Cu2NiSnO4 (space group P2/m), moments alternating up-down-up-down by AM05+U → maximum local spin moment 1.762 Bohr magnetons, total energy relative to the ferromagnetically initialised calculation -3.185 meV per Ni atom
BaFeSeO6 (space group P312), constrained to the BaFeTeO6 lattice by DFT-HSE06 → maximum local spin moment 2.107 Bohr magnetons
RbOsF6 (space group R-3m) by PBEsol+U+SOC → maximum local spin moment 2.026 Bohr magnetons, maximum absolute local orbital moment 0.148 Bohr magnetons
NaAgMnTe2 (space group Cm), under 1.5 GPa by DFT (LDA) → maximum local spin moment 4.344 Bohr magnetons
VZrS2Se2 (space group P-3m1), under 2 GPa by LDA (VWN) → maximum local spin moment 0.797 Bohr magnetons
diplutonium trioxide (space group P-3m1), uniaxial strain ∥ [11-20]: +2.4% by DFT-r2SCAN → maximum local spin moment 4.333 Bohr magnetons, strain-induced change in total energy 3.365 meV/atom, tension-positive uniaxial stress 3.136 GPa [lab value: Pu2O3 (P-3m1): ordered moment 0.6 μB (for Pu, below 19 K, by neutron diffraction, on a polycrystal)]
CrTi2HfN4 (space group Cmmm) by DFT-HSE06 → maximum local spin moment 2.556 Bohr magnetons
CoGaB2O6 (space group R-3), (10-10)-layered antiferromagnetic order by SOGGA11 → maximum local spin moment 0.000 Bohr magnetons